formula & symmetry & system & method & remark & calculated E$_{gap}$ [eV] & measured \\
\hline
stannite SnCdCu$_2$Se$_4$ & I$\bar{4}$2m & at the r2SCAN geometry & HSE06 with spin-orbit coupling & - & 0.5 & band gap = 0.9 eV (stannite, 298 K) \\
pyrite-type PtSb$_2$ & - & - & PBE & - & 0.0 & band gap = 0.1 eV \\
CuFeS2 & I-42d & on the r2SCAN structure & G0W0@r²SCAN+U & - & 1.1 & band gap = 0.53 eV (chalcopyrite) \\
Nb$_6$K$_4$O$_{17}$ & Pna2$_1$ & - & r2SCAN & - & 3.3 & band gap = 3.3 eV (approximate value) \\
Cs$_5$P$_5$Se$_{12}$ & P$\bar{4}$ & - & PBE & - & 1.5 & optical gap = 2.17 eV (approximate, absorption edge) \\
Cu$_3$SbSe$_3$ & Pnma & at the r2SCAN geometry & an optimally tuned hybrid with spin-orbit coupling & - & 1.3 & optical gap = 0.95 eV (roughly, from a Tauc plot for an indirect gap, at room temperature, by optical absorption, on a powder) \\
ferroelectric TaLiO$_3$ & R3c & at the r2SCAN geometry & G0W0@PBE & - & 5.7 & optical gap = 4.7 eV (near-stoichiometric ferroelectric TaLiO3, UV-visible-NIR absorption) \\
Bi2Hg3S2Cl8 & C2/m & on the r2SCAN+rVV10 structure & QSGW & - & 5.3 & band gap = 3.26 eV (optical measurement) \\
vacancy-ordered double perovskite Cs$_2$TeBr$_6$ & - & using the r2SCAN-rVV10 relaxed structure & G0W0@r²SCAN, plus r²SCAN's shift by spin-orbit coupling & - & 3.3 & optical gap = 2.68 eV (powder, UV-visible absorption) \\
VCsO$_3$ & Pbcm & - & BLYP & it relaxed far from the starting structure & 2.8 & band gap = 3.1 eV (powder, 295 K, diffuse reflectance) \\
NaInTe$_2$O$_6$ & Pbca & - & PBE+D3 & - & 3.0 & - \\
TbScO3 & Pnma & - & PBE & 4f levels left out & 4.5 & TbScO3 (Pnma): band gap = 5.61 eV (film, ellipsometry) \\
GaF3 & R-3c & - & optB86b-vdW & - & 5.0 & band gap = 9.8 eV \\
pyrochlore Hf$_2$La$_2$O$_7$ & - & - & r2SCAN & - & 4.8 & Hf2La2O7 (pyrochlore, Fd-3m): optical gap = 5.55 eV (film, indirect, annealed at 950 C, transmittance Tauc plot) \\
CdCl2-type NiI$_2$ & R$\bar{3}$m & - & r²SCANh & - & 2.2 & optical gap = 1.58 eV (assuming an indirect gap, at 7 K, from a Tauc plot of photocurrent, on a thick exfoliated flake) \\
hauerite (MnS$_2$) & - & - & HSEsol & - & 2.1 & band gap = 2.0 eV (approximate value quoted from Zhou et al.) \\